DFT results

KCO2(NO3) (space group Amm2) by GGA-PBEsol → volume 18 Å³ per atom
triclinic InMgP$_8$ (space group P$\bar{1}$, #2) by r²SCAN → volume 20 Å³ per atom
hexagonal BBeNaO$_3$ (space group P6$_3$/m, #176) by r2SCAN+rVV10 → volume 10 Å³ per atom
In2Ta4O11 (space group R-3c) by r²SCAN → volume 13 Å³ per atom
alpha-MnS (space group Fm-3m) by HSE → volume 18 Å³ per atom [measured: volume 17.82 Å³/atom (diffraction)]
TiCuSn (space group P63mc) by r²SCAN → volume 17 Å³ per atom
trigonal Mg$_5$O$_{18}$Ta$_4$Zn$_3$ (space group P3, #143), spin polarisation off by r2SCAN+rVV10 → volume 11 Å³ per atom
RbBCl4 (space group I41/a) by r2SCAN+rVV10 → volume 26 Å³ per atom
monoclinic Na$_2$BeF$_4$ (sodium tetrafluoroberyllate) (space group P2$_1$/c, #14) by r²SCAN → volume 11 Å³ per atom [measured: volume 12.51 Å³/atom (diffraction)]
monoclinic Ca$_4$IrN$_3$ (space group P2$_1$/m, #11) by r²SCAN → volume 18 Å³ per atom
monoclinic MoSe$_2$ (molybdenum diselenide) (space group C2/m, #12) by r2SCAN+rVV10 → volume 21 Å³ per atom
tetragonal N$_2$SnSr (space group I$\bar{4}$2d, #122) by r2SCAN+rVV10 → volume 17 Å³ per atom